Simulation summary

PBEsol gives half-Heusler MgLiN a formation energy per atom of -0.72 eV/atom.

PBEsol gives rhombohedral TiBaO3 a wavenumber of the lowest-lying optical phonon at the Brillouin zone centre (negative if imaginary) of 163.4 cm⁻¹ and a lattice thermal conductivity perpendicular to the c axis at 300 K of 5.688 W/m·K. In the lab, TiBaO3 (P4mm) shows a thermal conductivity of 4.2 W/(m K) (single crystal, in the basal plane, 295 K, scanning thermal microscopy).

r2SCAN predicts that CdK4Sb2 [R-3m] has an electron effective mass of 0.25 m_e.

PET-OMAD-S (machine-learned potential) predicts that Cd3BaF8 [Pm-3m] has a cell volume per atom of 14.5 A^3/atom.